Computed values

formula, space group, case, method, ΔE_f [eV per atom], observed
Nb2AsSe2, #194, -, r²SCAN, -0.91, -
CuZnAlS3, #20, -, r²SCAN, -0.93, -
CuZrTiO5, #19, -, r2SCAN+U+rVV10, -2.86, -
Nowotny–Juza lithium zinc nitride, -, -, r2SCAN+rVV10, -0.42, "formation enthalpy = -137 kJ/mol (powder, high-temperature oxide melt drop solution calorimetry)"
KMg2BiTe, #62, -, HSE06+D3, -0.74, -
orthorhombic perovskite yttrium indate, -, no spin, r2SCANh, -2.83, -
Cu9Mg2GaSn4Te16, #3, -, r2SCAN+rVV10, -0.26, -
TbCu2Si2, #139, -, r²SCAN, -0.65, -
Os4HgSb12, Im-3, -, r²SCAN, 0.03, -
CsKAgNbS4, #82, -, r2SCAN+rVV10, -1.15, -
YGeCl, #129, -, r2SCAN+rVV10, -1.59, -
Mn2PtAg, P4/mmm, -, r²SCAN, -0.39, -
Cd31CmAsTe23S8, #8, -, r2SCAN+rVV10, -0.58, -
alpha-quartz germanium(IV) oxide, -, -, HSE06, -1.68, "formation enthalpy = -550 kJ/mol (298 K, thermochemical tables)"
GeOF2, Pnnm, -, r2SCAN+rVV10, -2.28, -
MgB10N10, P3m1, -, r²SCAN, -1.14, -